- monoclinic Cs<sub>2</sub>Th<sub>3</sub>Te<sub>6</sub> (C2/m): DFT-r2SCAN r2SCAN plasma frequency 2.02 eV, 300 K resistivity of 8-nm-wide square nanowires calculated with the r²SCAN functional 298.5 μΩ-cm, phonon-limited resistivity at 77 K from the Ziman formula (r2SCAN) 95.11 μΩ-cm, electron transport lifetime τ<sub>tr</sub> at 300 K (Drude model, r2SCAN) 3.1 fs, phonon-limited temperature coefficient of resistivity α (r2SCAN, 300 K) 0.336 % per K, resistivity anisotropy ρ<sub>max</sub>/ρ<sub>min</sub> (r2SCAN) 9.73
- rock-salt TaC (Fm-3m): DFT-r2SCAN r2SCAN plasma frequency 8.44 eV, 300 K resistivity of 8-nm-wide square nanowires calculated with the r²SCAN functional 24.0 μΩ-cm, phonon-limited resistivity at 77 K from the Ziman formula (r2SCAN) 3.18 μΩ-cm, electron transport lifetime τ<sub>tr</sub> at 300 K (Drude model, r2SCAN) 3.6 fs, phonon-limited temperature coefficient of resistivity α (r2SCAN, 300 K) 0.387 % per K, resistivity anisotropy ρ<sub>max</sub>/ρ<sub>min</sub> (r2SCAN) 1.00; vs experiment: plasma energy 7.9 eV (fit to optical phase data)
- Ti5Re4Al (P4/mmm): the bands' velocities (r2SCAN, with PBEsol's spin-orbit correction) r2SCAN plasma frequency 4.35 eV
- SmMg2Ga4 (Immm): DFT-r2SCAN r2SCAN plasma frequency 4.48 eV, 300 K resistivity of 8-nm-wide square nanowires calculated with the r²SCAN functional 30.2 μΩ-cm, phonon-limited resistivity at 77 K from the Ziman formula (r2SCAN) 4.43 μΩ-cm, electron transport lifetime τ<sub>tr</sub> at 300 K (Drude model, r2SCAN) 9.8 fs, temperature coefficient of the phonon-limited resistivity at 300 K 0.355 % per K, resistivity anisotropy ρ<sub>max</sub>/ρ<sub>min</sub> (r2SCAN) 4.19
- rhombohedral Tm<sub>2</sub>Zn<sub>17</sub> (R-3m): DFT-r2SCAN r2SCAN plasma frequency 4.51 eV, 300 K resistivity of 8-nm-wide square nanowires calculated with the r²SCAN functional 37.3 μΩ-cm, phonon-limited resistivity at 77 K from the Ziman formula (r2SCAN) 3.16 μΩ-cm, electron transport lifetime τ<sub>tr</sub> at 300 K (Drude model, r2SCAN) 14.0 fs, phonon-limited temperature coefficient of resistivity α (r2SCAN, 300 K) 0.352 % per K, resistivity anisotropy ρ<sub>max</sub>/ρ<sub>min</sub> (r2SCAN) 1.14
- Th3Au (Cmcm): the bands' velocities (r2SCAN, with PBEsol's spin-orbit correction) r2SCAN plasma frequency 3.29 eV
- orthorhombic Ti<sub>2</sub>CuSi<sub>4</sub> (Cmcm): DFT-r2SCAN r2SCAN plasma frequency 2.89 eV, 300 K resistivity of 8-nm-wide square nanowires calculated with the r²SCAN functional 42.6 μΩ-cm, phonon-limited resistivity at 77 K from the Ziman formula (r2SCAN) 1.98 μΩ-cm, electron transport lifetime τ<sub>tr</sub> at 300 K (Drude model, r2SCAN) 19.3 fs, phonon-limited temperature coefficient of resistivity α (r2SCAN, 300 K) 0.429 % per K, resistivity anisotropy ρ<sub>max</sub>/ρ<sub>min</sub> (r2SCAN) 4.00
- hexagonal Th<sub>7</sub>Ir<sub>3</sub> (P6<sub>3</sub>mc): DFT-r2SCAN r2SCAN plasma frequency 1.99 eV, 300 K resistivity of 8-nm-wide square nanowires calculated with the r²SCAN functional 280.0 μΩ-cm, phonon-limited resistivity at 77 K from the Ziman formula (r2SCAN) 59.85 μΩ-cm, electron transport lifetime τ<sub>tr</sub> at 300 K (Drude model, r2SCAN) 4.7 fs, phonon-limited temperature coefficient of resistivity α (r2SCAN, 300 K) 0.339 % per K, maximum-to-minimum directional resistivity ratio 1.15